Computed values

In the lab, Li2ZrF6 (P-31m) shows a volume of 11.12 Å³/atom (diffraction). Within revPBE, trigonal Li₂ZrF₆ is found to have a volume of 12.2 Å³ per atom.